DFT results

r2SCAN+D3(BJ) gives CaThI₆ (C2/m) a volume per atom of 44.7 Å3/atom. In the lab, Ca2Sb2O7 (Imma) shows a band gap of 4.5 eV (orthorhombic, powder, UV-vis diffuse reflectance). HSE06 gives weberite calcium pyroantimonate a computed largest energy gap near the Fermi level of 3.851 eV and a computed HOMO-LUMO gap of 3.851 eV. HSE06 gives Cu_Ag in AgCNS (Pnnm) (1/8 substitution) a lattice parameter a of 7.170 Å, a cell length b of 11.45 Å, a lattice constant c of 4.212 Å, an average distance from the dopant site to its nearest neighbor of 1.935 Å and a relative change in volume per atom of -1.938 %. HISS gives a 2D sheet of InGa₃Se₃S an EA of 3.69 eV. PBEsol gives the (010) surface of MgHgS2 (Cm) (8.2 Å film) a γ_surf of 0.42 J/m^2. PBEsol gives SrAuBiSe3 (P21/m) (remark: without LO-TO splitting) a highest Γ-point phonon frequency of 185 cm-1. r2SCAN+D3(BJ) predicts that TaOBr₂I (C2/m) has an average distance between Ta and its 2 nearest neighbours of 1.926 Å. r2SCAN gives Ba₂CdBi₂ (Cmc2₁) a lattice parameter a of 5.029 Å, a cell length b of 18.74 Å and a lattice constant c of 8.560 Å.